When tetragonal Sc2PtCu2 (I4/mmm) (uniaxial [110] strain of -1.6%) is calculated with GGA-PBEsol, the volume is 16 Å³ per atom.
We ran r2SCAN+rVV10 on AlB2-type TiB2 (shear strain of +2.25% between the [1-100] and [11-20] directions) and found that its density of states within about 0.2 eV of the Fermi level is 0.128 states/eV per atom, its energy relative to the unstrained cell is 4.143 meV/atom and its shear stress is 6.953 GPa.
We ran MACE-MPA-0 (machine-learned potential) on trigonal Fe9Al2Pt (P-3m1) and found that its volume is 12 Å³ per atom.
We ran r2SCAN meta-GGA on orthorhombic WIr2Co (Ama2) and found that its volume is 14 Å³ per atom.
We ran GGA-PBEsol on orthorhombic TaMnRhPt (Pmmm) (120° spiral magnetic order) and found that its net magnetic moment is 0.0 μB per atom.
When orthorhombic CrMnSb2O8 (Cmmm) (shear strain of +2.25% between the [010] and [100] directions) is calculated with AM05, the net magnetic moment is 0.6 μB per atom.
When rhombohedral RbZn4P3 (R-3m) (fixed KZn4P3 cell) is calculated with TASK, the theoretical band gap is 0.9 eV.
When rhombohedral B2AsN (R3m) is calculated with HSE06 hybrid DFT (remark: doubtful), the theoretical band gap is 0.3 eV.
When Ni3Sn-type Ni3In (under 8 GPa pressure) is calculated with GGA-PBEsol, the density of states within about 0.2 eV of the Fermi level is 1.129 states/eV per atom, the spin polarisation near the Fermi level is -33.55 % and the largest spin moment on one atom is 0.153 μB.
We ran r2SCAN meta-GGA on orthorhombic ZrSiO4 (Pmmm) and found that its volume is 11 Å³ per atom. As measured, ZrSiO4 (I41/amd) has a volume of 10.88 Å³/atom (diffraction).
When monoclinic La4Rh2Cu3Au (Cm) ((001) plane strained biaxially by +2%) is calculated with MGGAC, the density of states within about 0.2 eV of the Fermi level is 0.613 states/eV per atom.
When trigonal Ga3Se2S (P3m1) is calculated with PET-MAD-S 1.6+D3(BJ) (machine-learned potential), the volume is 23 Å³ per atom.
When orthorhombic MoP2 (Cmc21) is calculated with WC, the density of states within about 0.2 eV of the Fermi level is 0.171 states/eV per atom.
When tetragonal IrPtPd4Au2 (I4/mmm) is calculated with r2SCAN meta-GGA, the density is 16.21 g/cm³, the mean distance to the nearest neighbour is 2.752 Å, the lattice constant a is 3.949 Å, the lattice constant c is 15.86 Å and the mean distance from the Ir site to its 12 nearest neighbours is 2.756 Å.
When Fe7Co2 (P-3m1) is calculated with EAM (force field) (remark: without LO-TO splitting), the highest zone-center phonon frequency is 284 cm⁻¹.
We ran DFT-LDA on tetragonal Mn2Ir3Zn (P4/mmm) (remark: not the ground state; doubtful: it includes the strain energy of another functional's geometry) and found that its formation energy is -0.2 eV per atom.